Simulation summary

Within r2SCAN meta-GGA, GdRuB2 [Pnma, No. 62] is found to have an atomic volume of 12.6 Å³/atom.
monoclinic molybdenum dioxide was studied in r2SCAN meta-GGA, where its transport spin polarisation Pt (negative for minority spin) equals 0.0 %.
LiZrPtZn [F-43m, No. 216] was studied in DFT (PBEsol), where its atomic volume equals 15.5 Å³/atom.
KZn4P3 [R-3m, No. 166] was studied in r2SCAN meta-GGA, where its crystal density equals 4.10 g/cm^3, its energy above the convex hull of competing phases equals -8 meV per atom and its atomization energy per atom equals 2.52 eV/atom.
RbCoF4 [C2/c, No. 15] was studied in r2SCAN+U, where its crystal density equals 4.12 g/cm^3 and its energy above the convex hull of competing phases equals 10 meV per atom.
Within r2SCAN meta-GGA, α-NaVO3 [C2/c] is found to have a theoretical Eg (direct) of 3.65 eV. In experiments on it, the band gap is 3.1 eV (powder, 295 K, diffuse reflectance).
Within DFT (PBE), Mn2Co3Sb2 [R3m, No. 160] is found to have a magnetization M of 1.29 μB/atom. In the lab, Co1.5MnSb (alloy, L2_1/C1_b) shows a saturation moment per atom of 1.4 μB.
Ag2HgSnS4 [Pc, No. 7] was studied in r2SCAN+rVV10, where its atomic volume equals 24.3 Å³/atom.
Within r2SCAN+U, Cd3Cr2O6 [C2/m, No. 12] is found to have an atomic volume of 12.1 Å³/atom.
half-Heusler HfRhAs [F-43m, No. 216] was studied in r2SCAN meta-GGA, where its E_f equals -1.07 eV/atom.
Within r2SCAN+U, NiCrO(AsO4) [C2/c, No. 15] is found to have a site magnetic moment (max.) of 2.44 μ_B, a saturation magnetic polarisation Js of 0.13 T and an energetic preference for ferromagnetism over the lowest-lying alternative ordering of -14 meV per magnetic atom.
Within r2SCAN meta-GGA, Cs2PtC2 [P-3m1, No. 164] is found to have a modulus of rigidity of 15 GPa and an elastic modulus of 41 GPa.
SmMoO3 [Pnma] was studied in r2SCAN meta-GGA (remark: 4f moments left out), where its site magnetic moment (max.) equals 1.49 μ_B, its saturation magnetic polarisation Js equals 0.00 T and its energetic preference for ferromagnetism over the lowest-lying alternative ordering equals -169 meV per magnetic atom.
ScMgIn [P3m1, No. 156] (spin-unpolarized) was studied in r2SCAN meta-GGA, where its atomic volume equals 22.1 Å³/atom.
Within r2SCAN meta-GGA, Y2Co3Zn14 [R-3m, No. 166] is found to have a magnetization M of 0.00 μB/atom.
CaGaAl [P-6m2, No. 187] was studied in r2SCAN meta-GGA, where its crystal density equals 3.32 g/cm^3, its atomization energy per atom equals 3.28 eV/atom and its Fermi-level density of states equals 0.41 per eV per atom.